First-principles data

With r²SCAN shifted to the HSE06 gap, we obtain for Na3Y3ZrS8 [R-3m] a lowest photon energy with direct absorption coefficient α_dir ≥ 1 μm⁻¹ of 3.00 eV, a computed optical absorption onset relative to E_g of 0.20 eV, a lowest photon energy with direct absorption coefficient α_dir ≥ 10 μm⁻¹ of 3.58 eV, a direct absorption coefficient at 589 nm of 0.00 per μm and an ideal solar cell efficiency for a 0.5 μm thick absorber with direct absorption only of 4.5 %. Calculations on Sr6S5 [C2/m] with r²SCAN+rVV10 yield an electron effective mass at 28° from the c axis of 0.55 mₑ, an electron effective mass at 28° from the normal to the bc plane of 0.58 mₑ and a conduction-band effective mass along b of 0.59 mₑ. With r²SCAN+U, we obtain for VPO4 [Pnma] a bulk modulus divided by modulus of rigidity of 1.75, a v_l of 7.58 km s⁻¹, a shear-wave speed c_s of 4.32 km s⁻¹, an average acoustic velocity of 4.80 km s⁻¹, a Debye temperature of 642 K and a glass limit of κ_lat of 1.8 W/(m·K). With r²SCAN+U, we obtain for Cr4OF11 [C2] a nearest-neighbour Cr–O distance of 1.78 angstrom and a nearest-neighbour Cr–F distance of 1.90 angstrom. Calculations on HfVAl [Cmcm] with r2SCAN yield a cell volume per atom of 17 Å3/atom. With r2SCAN, we obtain for ZrAgInSn [Pmmm] a 5p-projected electron count per In site in the occupied bands of 2.2, a band center ε_5p − E_F of occupied In states of -3.62 eV, a 5s-projected electron count per Sn site in the occupied bands of 1.4, a band center ε_5s − E_F of occupied Sn states of -8.01 eV, a 5p-projected electron count per Sn site in the occupied bands of 2.8 and a band center ε_5p − E_F of occupied Sn states of -3.60 eV. Calculations on P2TeS6 [R3] with r²SCAN+rVV10 yield an elastic stiffness C11 of 60.0 GPa, an elastic stiffness C12 of 27.3 GPa, an elastic stiffness C13 of 4.5 GPa, an elastic stiffness C33 of 27.2 GPa, an elastic stiffness C44 of 6.7 GPa and an elastic stiffness C14 of -0.8 GPa. With r²SCAN+rVV10, we obtain for Tl2PdI2Cl4 [C2/m] an average net Bader charge per Tl atom of 0.74 e, an average net Bader charge per Pd atom of 0.68 e, an average net Bader charge per I atom of -0.05 e and an average net Bader charge per Cl atom of -0.52 e. Calculations on KCrP2Se5S2 [C2] with r²SCAN+rVV10 yield an electron effective mass m* of 2.00 mₑ. Calculations on CuSi [Immm] with r2SCAN yield an E_form of 0.1 eV/atom. Calculations on CeUO4 [R-3m] with r²SCAN+U yield a cell volume per atom of 14 Å3/atom. With r²SCAN+rVV10, we obtain for Tl2HgSnS4 [I-42m] an energy above the convex hull of 15 meV per atom, an energy of cohesion of 3.09 eV/atom, a theoretical density of 6.98 g/cm³ and a ΔE_f with SOC of -0.396 eV/atom. In experiments on it, the density is 6.876 g/cm³ (tetragonal, calculated from X-ray cell). Calculations on ordered Sn0.25Ge0.75Te [Pmn2_1] with r²SCAN+rVV10 shifted to the HSE06 gap yield a computed optical absorption onset relative to E_g of 0.05 eV, a lowest photon energy with direct absorption coefficient α_dir ≥ 10 μm⁻¹ of 1.01 eV, a direct absorption coefficient at 589 nm of 110 per μm and an ideal solar cell efficiency for a 0.5 μm thick absorber with direct absorption only of 23.8 %. With r2SCAN, we obtain for Ti2TaV2B6 [Cmmm] a plasma frequency ω_p of 3.28 eV, a √⟨v_F²⟩ of 4.13 ×10⁵ m/s, a product of resistivity and mean free path of 20.0 ×10⁻¹⁶ Ω m², a minimum plasma frequency of 2.85 eV, a maximum Drude plasma frequency of 3.84 eV and a ρ × λ (best axis) of 15.2 ×10⁻¹⁶ Ω m². With r2SCAN, we obtain for Zr2TiN [Immm] an E_form of -1.0 eV/atom. With r²SCAN shifted to the HSE06 gap + spin-orbit coupling, we obtain for Bi2CdS4 [C2/m] a zero-frequency electronic refractive index of 3.35, an optical dielectric constant of 11.2, a real refractive index (589 nm) of 4.27, a double refraction at long wavelengths of 0.235, a double refraction for 589 nm light of 0.512 and a lowest photon energy with direct absorption coefficient α_dir ≥ 1 μm⁻¹ of 1.73 eV. With r²SCAN+rVV10, we obtain for C19H13ClN2O2 [P-1] an energy offset between the first and second valence bands of 0.05 eV. With r2SCAN, we obtain for CaLa2Ni [Cmcm] a nearest-neighbour La–Ni distance of 2.77 angstrom and a nearest-neighbour Ca–Ni distance of 3.02 angstrom. Calculations on Sr7CaMn4Fe4O24 [R3m] with r²SCAN+U yield a mean Bader basin volume V_Bader of Sr of 14.9 Å3, a mean Bader basin volume V_Bader of Ca of 11.8 Å3, a mean Bader basin volume V_Bader of Mn of 6.6 Å3, a mean Bader basin volume V_Bader of Fe of 6.6 Å3 and a mean Bader basin volume V_Bader of O of 11.6 Å3. With r²SCAN+U+rVV10, we obtain for Mn3F8 [Cc] a m* of holes at 4° from the a-axis of 5.8 mₑ and a hole effective mass along the b axis of 18 mₑ. Calculations on BaCu5In [I-4m2] with r2SCAN yield a cell volume per atom of 17 Å3/atom. With r²SCAN+rVV10, we obtain for La3SbSe2 [Immm] a B_0 of 68 GPa. With r2SCAN, we obtain for Ba2Pt3Sn5 [Ibam] a g(E_F) of 0.37 per eV per atom. With r2SCAN, we obtain for Sc2ZrN2 [Immm] an elastic stiffness C11 of 359 GPa, an elastic stiffness C12 of 83.9 GPa, an elastic stiffness C13 of 73.5 GPa, an elastic stiffness C22 of 306 GPa, an elastic stiffness C23 of 94.4 GPa and an elastic stiffness C33 of 297 GPa. Calculations on Al(SO4)F [C2/c] with r2SCAN yield a 2p-projected electron count per F site in the occupied bands of 5.7 and a mean energy of the filled fluorine 2p states measured from the valence band edge of -3.99 eV. Calculations on Ti5Ga3 [P6_3/mcm] with r2SCAN yield a cell volume per atom of 16 Å3/atom. In the lab, it shows a volume of 16.55 Å³/atom (diffraction). With r²SCAN+rVV10, we obtain for C17H15ClCuN2O2 [P-1] a 2p-projected electron count per N site in the occupied bands of 3.3, a mean energy of the filled nitrogen 2p states measured from the valence band edge of -5.34 eV, a 1s-projected electron count per H site in the occupied bands of 0.6, a mean energy of the filled hydrogen 1s states measured from the valence band edge of -6.05 eV, a 3d-projected electron count per Cu site in the occupied bands of 9.2 and a mean energy of the filled copper 3d states measured from the valence band edge of -2.42 eV. Calculations on Zr6NiIr5 [Immm] with r2SCAN yield an average net Bader charge per Zr atom of 1.67 e, an average net Bader charge per Ni atom of -1.06 e and an average net Bader charge per Ir atom of -1.79 e. With r2SCAN, we obtain for Rh5Ir2Zn [I4/mmm] a partial DOS of Rh 4d states at E_F per eV and Rh atom of 1.05, a partial DOS of Ir 5d states at E_F per eV and Ir atom of 1.27 and a partial DOS of Zn 3d states at E_F per eV and Zn atom of 0.033. Calculations on LiBiIn2Cl6 [P21/c] with r²SCAN+rVV10 yield a nearest-neighbour Li–Cl distance of 2.55 angstrom, a nearest-neighbour Bi–Cl distance of 2.71 angstrom and a nearest-neighbour In–Cl distance of 3.15 angstrom. Calculations on La4Pd2N [C2/m] with r2SCAN yield an electric field gradient (EFG) V_zz at nitrogen nuclei of -0.37 ×10²¹ V/m², a quadrupole asymmetry parameter for nitrogen of 0.03, a magnitude of e²qQ/h at the N site of 0.183 MHz and a highest N NQR frequency of 0.139 MHz. With r2SCAN, we obtain for NaBeMnSe3 [Cmcm] a maximum spin moment within an atomic sphere of 3.88 μB and an altermagnetic stabilisation energy, min E_other − min E_AM of -92 meV per magnetic atom.